First-principles data

At the r2SCAN meta-GGA level, SrCu2Al3 in P6/mmm (remark: metallic, and in good metals electrons carry most of the heat) shows an electronic thermal conductivity κe at room temperature estimated using the Wiedemann-Franz law of 73 W/m·K, a ratio of bulk to shear moduli (K/G) of 1.34, a P-wave velocity VP of 6.02 km/s, a transverse speed of sound of 3.68 km/s, a mean acoustic wave velocity of 4.06 km/s, a θD of 462 K and a minimum phonon thermal conductivity of 1.1 W/m·K. According to HSE06 hybrid DFT, Ba2CmRuO6 in Fm-3m has a theoretical band gap of 1.5 eV. According to HSE06 hybrid DFT, CoSO4 in I-4 has a theoretical band gap of 5.2 eV. At the r2SCAN meta-GGA level, BaRhPdSb2 in P4/nmm shows an energy width ΔE of the hyperbolic window of 0.00 eV and a mean imaginary dielectric constant ε₂ due to interband transitions at wavelengths of 800 to 2500 nm of 29. At the r²SCAN+U+rVV10 level, Rb2CrSnBr6 in I4/mmm shows an average Rb Bader charge of 0.89 e, an average Cr Bader charge of 1.25 e, an average Sn Bader charge of 1.22 e and an average Br Bader charge of -0.71 e. In experiments on DyNiSb (F-43m), the band gap is 0.13 eV (quoted experiment). At the HSE06 hybrid DFT level, half-Heusler DyNiSb (remark: 4f levels left out) shows a theoretical band gap of 0.5 eV. At the HSE06 hybrid DFT level, Ca3Hf2ZrN6 in C2/m shows a theoretical min. direct gap of 2.26 eV, a theoretical Eg (with SOC) of 1.39 eV and a theoretical minimum direct band gap with spin-orbit coupling of 2.17 eV. At the r2SCAN meta-GGA level, PtCu14Zn in Amm2 shows a formation energy from the elements of -0.1 eV atom⁻¹. According to r2SCAN meta-GGA, Sr2YFe2AlO7 in Ima2 has a mean Fe spin magnetic moment including the spin polarization it induces of 3.87 μB. According to r2SCAN meta-GGA, WIrB4 in P-6m2 has an ε2^inter(3 eV) of 15 and an ε2^inter(5 eV) of 12. At the r2SCAN meta-GGA level, Hf2TaB6 in P6/mmm shows a formation energy from the elements of -0.9 eV atom⁻¹. At the HSE06 hybrid DFT level, BaSr3Zr4O12 in Pm shows a theoretical Eg (with SOC) of 5.13 eV. At the r2SCAN meta-GGA level, Ca3YAl8 in P3m1 shows a theoretical band gap of 0.0 eV. At the r2SCAN meta-GGA level, CaLa2Pt2 in P4/mbm shows a plasma frequency of 3.04 eV, a Fermi velocity vF (rms) of 3.53 ×10⁵ m/s, an electrical resistivity times electron MFP of 20.1 ×10⁻¹⁶ Ω m², a minimum plasma energy ħω_p of 2.99 eV, a maximum plasma energy ħω_p of 3.13 eV and a ρλ product along the best axis of 19.0 ×10⁻¹⁶ Ω m². According to r2SCAN meta-GGA, TiVAl6 in P4/mmm has a Ti-site Vzz of -2.01 ×10²¹ V/m², an EFG asymmetry parameter η at the Ti site of 0.00, an unsigned quadrupole coupling constant (QCC) of Ti of 12.0 MHz, a highest-frequency Ti NQR line of 2.57 MHz, a V-site Vzz of -4.31 ×10²¹ V/m² and an EFG asymmetry parameter η at the V site of 0.00. According to r2SCAN meta-GGA, NiAs2O in P2_1/m has a nickel 3d occupation number per atom of 8.3, an EF-referenced center of mass of the occupied Ni 3d partial DOS of -2.55 eV, an arsenic 4s occupation number per atom of 1.8, an EF-referenced center of mass of the occupied As 4s partial DOS of -11.19 eV, an arsenic 4p occupation number per atom of 3.0 and an EF-referenced center of mass of the occupied As 4p partial DOS of -3.76 eV. According to r²SCAN+rVV10, FeNbMo2Se8 in Pmm2 has a density of states at the Fermi level of 0.14 per eV per atom. At the r2SCAN meta-GGA level, Sc4NiPd2 in R-3m shows an average Sc Bader charge of 1.50 e, an average Ni Bader charge of -1.39 e and an average Pd Bader charge of -2.31 e. At the r²SCAN+U+rVV10 level, AgV2Br6 in P-31m shows a real permittivity ε′ at 633 nm of 4.5 and an optical dielectric constant (imaginary part, 633 nm) of 0.29. At the r2SCAN meta-GGA level, Sc4Ir2Cu in R-3m shows an average Sc Bader charge of 1.53 e, an average Ir Bader charge of -2.64 e and an average Cu Bader charge of -0.83 e. According to r²SCAN+U, Li6NiCo(CO3)2(PO4)2 in Pm has a hole band mass in a direction inclined at 3° to [100] of 44 mₑ. According to r2SCAN meta-GGA, Mg6RhIn2 in P-62m has a plasma frequency of 4.77 eV, a Fermi velocity vF (rms) of 8.02 ×10⁵ m/s, an electrical resistivity times electron MFP of 18.6 ×10⁻¹⁶ Ω m², a minimum plasma energy ħω_p of 4.57 eV, a maximum plasma energy ħω_p of 5.14 eV and a ρλ product along the best axis of 16.6 ×10⁻¹⁶ Ω m². According to r2SCAN meta-GGA, SrIr3P2 in C2/m has a theoretical band gap of 0.0 eV. At the r2SCAN meta-GGA level, CsHgBeF6 in C2 shows a size of the spin moment per mercury atom with spin-orbit interaction included of 0.29 μB.